Calculated properties

With LDA, we obtain for InGa4NAs4 (R3m) an E<sub>form</sub> of -0.25 eV per atom.
With r²SCAN, we obtain for KHSe (#160) an E<sub>form</sub> of -0.82 eV per atom. In experiments on KHSe (R-3m), the formation enthalpy is -35.9 kcal/mol, or -0.519 eV/atom (298 K).
Calculations on CdGeN<sub>2</sub> (#122) with vdW-DF3-opt1 yield an E<sub>form</sub> of -0.10 eV per atom.
Calculations on InSiS<sub>3</sub> (#162) with vdW-DF3-opt2 yield an elastic stiffness coefficient c<sub>33</sub> of 37.45 GPa, an elastic stiffness coefficient c<sub>44</sub> of 8.03 GPa and a Poisson's ratio (Voigt–Reuss–Hill average) of 0.268.
Calculations on MnOs<sub>2</sub>Al<sub>3</sub> (#65) (on the lattice of MnFe2Al3) with r²SCAN yield an electronic DOS in a window of about ±0.4 eV centered on the Fermi energy of 0.563 states/eV per atom, an ω<sub>max</sub>(Γ) of the simulation cell of 398.6 cm⁻¹ and a max. atomic spin moment m<sub>s</sub> of 3.245 μ_B.
Calculations on CdVO<sub>3</sub> (#63) with HSE06 yield a minimum optical phonon frequency ω<sub>min</sub> at the Γ point (imaginary modes negative) of 70.21 cm⁻¹.
With r²SCAN, we obtain for CsLaTe<sub>2</sub> (#160) (+2.4% uniaxial strain along [11-20]) a strain energy per atom of 2.577 meV/atom and a tension-positive uniaxial stress of 0.778 GPa.
Calculations on BaIr<sub>2</sub>Cd (#166) with PET-OMat-S (machine-learned potential) yield an elastic stiffness coefficient c<sub>44</sub> of 6.00 GPa and a Poisson's ratio (Voigt–Reuss–Hill average) of 0.358.
Calculations on InS (#139) with vdW-DF3-opt2 yield a mean atomic volume of 22.3 Å3/atom. When InS (Pnnm) is measured, the volume is 23.29 Å³/atom (diffraction).
Calculations on NiPtF6 (R-3) with optPBE-vdW yield a mean atomic volume of 12.2 Å3/atom. In experiments on it, the volume is 12.00 Å³/atom (diffraction).
Calculations on PdSnSe<sub>3</sub> (#12) with r2SCAN+rVV10 yield a mean nearest-neighbour (NN) distance of selenium for a coordination number of 2 of 2.491 Å.
With B3PW91, we obtain for In<sub>5</sub>NP<sub>3</sub>As (#44) a theoretical E<sub>gap</sub> of 0.81 eV.
With PBEsol, we obtain for CsYIn<sub>2</sub>I<sub>4</sub>Br<sub>2</sub> (#1) a mass density of 4.194 g/cc, a mean NN distance of 3.038 Å, an a-axis length of 8.261 Å, a lattice parameter b of 8.300 Å, a cell parameter along the c axis of 8.653 Å and an average Br nearest-neighbor distance of 2.775 Å.
Calculations on Ge<sub>2</sub>SiN<sub>4</sub> (#160) with r²SCAN (remark: doubtful: two programs disagree under PBEsol) yield an E<sub>form</sub> of -0.37 eV per atom.
With PBEsol, we obtain for AgCuHfSe<sub>3</sub> (#63) (on the lattice of InCuHfSe3) a mean NN distance of 2.531 Å and an average nearest-neighbor distance at the 12-coordinate Ag site of 3.191 Å.
Calculations on K<sub>2</sub>PbSnSb<sub>2</sub> (#156) (on the lattice of K2PbSnAs2) with HSE12s yield a theoretical E<sub>gap</sub> of 0.75 eV.